Simulation summary

When cobalt phosphoselenide (CoPSe) in Pbca is calculated with evGW@r2SCAN, the computed Eg is 1.5 eV. When the (100) face of RbMnSe2 in I-4m2 (3.9 Å thin film) is calculated with HSE, the computed Eg is 0.0 eV. We ran HSE on the (11-20) surface of InGaAs2 in R-3m (7.7 Å film) and found that its computed Eg is 0.0 eV. As measured, bulk Ga0.5In0.5As (alloy, F-43m) has a band gap of 0.81 eV. We ran SCAN on the (100) face of niobium diarsenide (NbAs2) in C2/m (12.2 Å thin film) and found that its computed Eg is 0.0 eV. In the lab, bulk NbAs2 (C2/m) shows a band gap of 0 eV (a metal, no gap). When the (001) face of CuIn4 in P4/nbm (5.8 Å thin film) is calculated with HSE, the computed Eg is 0.0 eV. When the (010) face of HgZn3STe3 in Amm2 (17.0 Å thin film) is calculated with HISS, the computed Eg is 1.3 eV. When Zn3CdSTe3 in R3m is calculated with r²SCAN, the computed Eg is 1.3 eV. We ran HSE on Se8TeO3 in C2 and found that its computed Eg is 1.2 eV. When the (11-20) face of Ru2CoCu in P-6m2 (7.8 Å thin film) is calculated with HSE, the computed Eg is 0.0 eV. When the (11-20) face of MgLaNi2Ga2 in P-3m1 (6.3 Å thin film) is calculated with DFT-LDA, the computed Eg is 0.0 eV. We ran HSE on a freestanding sheet of CoTeS in P3m1 (layer number N = 1) and found that its computed Eg is 0.0 eV. When the (010) face of Y2PdGa2 in C2/m (6.4 Å thin film) is calculated with HSE, the computed Eg is 0.0 eV.